DFT results

Compound & Space group & Case & Method & Remark & net magnetization [μB/atom] & lab value \\
\hline
cubic Fe$_3$V & Pm$\bar{3}$m & +1% uniaxial strain along [111] & r2SCAN-L & doubtful & 1.19 & - \\
Ni3Zn & P4/mmm & - & r2SCAN+SOC & - & 0.39 & - \\
TiFe3CoAu & R3m & - & r2SCAN+rVV10 & doubtful & 1.32 & - \\
tetragonal AlMgMn$_2$Sc & I$\bar{4}$m2 & - & r2SCAN & - & 0.83 & - \\
LaIrCo2 & R-3m & on the lattice of LaFeCo2 & HSE06 & - & 1.01 & - \\
trigonal FeHfS$_2$ & P$\bar{3}$1m & - & HSE06 & not the ground state & 0.50 & - \\
orthorhombic CsNiO$_2$Rb & Cmcm & - & LDA & - & 0.40 & - \\
quaternary Heusler CoFeMnSi & - & - & r2SCAN & - & 1.00 & saturation moment per atom 0.925 μB (quaternary Heusler, Y-type (LiMgPdSn)) \\
tetragonal Al$_3$Fe$_4$ & I4/mmm & - & r2SCAN+rVV10 & - & 1.33 & - \\
hexagonal Mo$_2$NiRu$_3$ & P$\bar{6}$m2 & +4.5% shear strain between [11-20] and [1-100] & r2SCAN & - & 0.14 & - \\
hexagonal Co$_3$N & P6$_3$22 & -0.75% uniaxial strain along [0001] & LDA & - & 0.56 & - \\
tetragonal Pd$_3$TiZn$_2$ & P4/mmm & - & GAM & - & 0.07 & - \\
rhombohedral InO$_3$V & R$\bar{3}$ & - & AM05 & - & 0.40 & - \\
rhombohedral GdNaSe$_2$ & R$\bar{3}$m & -0.8% biaxial strain in the (0001) plane & r2SCAN & - & 1.75 & - \\
BaMnSO & P21/m & on the lattice of BaCoSO & HSEsol & - & 0.00 & - \\
TiCu3 & Pm-3m & - & optB88-vdW & - & 0.31 & - \\